DFT results

With DFT-PBEsol, we obtain for YGaN2 in No. 115 (-1% equibiaxial strain in (001)) a longitudinal acoustic velocity (polycrystalline average) of 5.807 km/s, a polycrystalline transverse sound velocity of 2.359 km/s and a θ_D^el of 327.2 K.

When Au2Pb (low-temperature primitive orthorhombic, Pbcn) is measured, the Debye temperature is 133 K (calorimetric, low-temperature heat capacity). Calculations on C15 Au2Pb with DFT-PBEsol yield a longitudinal acoustic velocity (polycrystalline average) of 2.930 km/s, a polycrystalline transverse sound velocity of 1.205 km/s and a θ_D^el of 147.2 K.

When KCl (Fm-3m) is measured, the longitudinal speed of sound is 4.09 km/s, the transverse speed of sound is 2.18 km/s (sylvite, isotropic polycrystalline average) and the Debye temperature is 224 K (from elastic constants). Calculations on rock-salt KCl in Fm-3m with PET-OMAD-S (machine-learned potential) yield a longitudinal acoustic velocity (polycrystalline average) of 3.899 km/s, a polycrystalline transverse sound velocity of 2.194 km/s and a θ_D^el of 232.9 K.

Calculations on antiperovskite rubidium auride oxide in No. 221 with DFT-PBEsol yield a longitudinal acoustic velocity (polycrystalline average) of 2.552 km/s, a polycrystalline transverse sound velocity of 1.442 km/s and a θ_D^el of 149.1 K.